Calculated properties

According to r2SCAN, CuPt-ordered GaAlAs2 (R3m) (at 1 GPa) has a volume per atom of 22.5 Å³ per atom.
At the rev-vdW-DF2 level, β-tetraphosphorus pentasulfide (under 2 GPa) shows a volume per atom of 20.4 Å³ per atom. Measurements on P4S5 (P21/m) at ambient pressure find a volume of 23.20 Å³/atom (diffraction).
At the PET-MAD-S 1.6 (machine-learned potential) level, RbGaCuAs2 (P-4m2) (at 4 GPa) shows a volume per atom of 24.1 Å³ per atom.
According to PET-OMAD-S (machine-learned potential), Ag1 Al1 Na4 Sn2 (C2/m) (uniaxial [001] strain of +1%) has a volume per atom of 26.1 Å³ per atom.
At the PBEsol level, Bi1 Cs1 O6 Zr2 (P4/mmm) shows a volume per atom of 14.3 Å³ per atom.
At the LDA level, Bi2 O6 Pb1 Zr1 (R3) shows a volume per atom of 15.1 Å³ per atom.
According to EAM (force field), TiW (P3m1) has a volume per atom of 17.6 Å³ per atom.
According to PBEsol+D3(BJ), chalcopyrite silver gallium telluride has a volume per atom of 28.7 Å³ per atom. Measurements on it find a volume of 29.51 Å³/atom (diffraction).
At the PET-OMat-S (machine-learned potential) level, D022 NbPd3 (I4/mmm) shows a volume per atom of 15.7 Å³ per atom. Experimentally, NbPd3 (I4/mmm) has a volume of 15.01 Å³/atom (diffraction).
At the PBE+U level, Cr1 O7 Rb1 Ta2 (Pmc2$_1$) shows a volume per atom of 14.1 Å³ per atom.
According to PBEsol, 2H-Si$_{0.5}$Ge$_{0.5}$ has a volume per atom of 21.2 Å³ per atom.
At the PET-OMat-S+D3(BJ) (machine-learned potential) level, K2MgMnF6 (C2/m) shows a volume per atom of 14.1 Å³ per atom.